First-principles data

PBEsol run on Y2GeSiO7 (space group Cm), biaxial ε∥ = -1%, (001) plane finished: V/N = 13.4 A^3/atom
GFN1-xTB (tight binding) run on TiSi3C4 (space group P-4m2), uniaxially strained by +2.4% along [001] finished: V/N = 11.4 A^3/atom
PBE+D3(BJ) run on InNaSe2 (space group R-3m) finished: V/N = 23.6 A^3/atom [lab value: volume = 23.79 Å³/atom (diffraction)]
PET-OMat-S (machine-learned potential) run on CuFeBC (space group Amm2) (remark: not the ground state) finished: V/N = 8.5 A^3/atom
PET-MAD-S 1.6 (machine-learned potential) run on BaSi2 (space group P6/mmm) finished: V/N = 25.0 A^3/atom [lab value: volume = 26.87 Å³/atom (diffraction)]
rigid-ion Morse (force field) run on ZnMgO2 (space group Pc) finished: V/N = 11.8 A^3/atom
MACE-MPA-0 (machine-learned potential) run on Ti2BiKSe6 (space group P4/mmm) finished: V/N = 25.6 A^3/atom
Stillinger-Weber (force field) run on Zn4S3Te (space group Cm) finished: V/N = 22.2 A^3/atom
PBEsol run on MoNb2Ti2N5 (space group Cm) finished: V/N = 9.9 A^3/atom
PET-OMAD-S (machine-learned potential) run on pyrite-type CdSe2 finished: V/N = 24.1 A^3/atom
PBEsol run on BaLaBiCl8 (space group C2) finished: V/N = 25.6 A^3/atom
MACE-MPA-0 (machine-learned potential) run on Ni4LaCsAs4 (space group C2/m) finished: V/N = 19.8 A^3/atom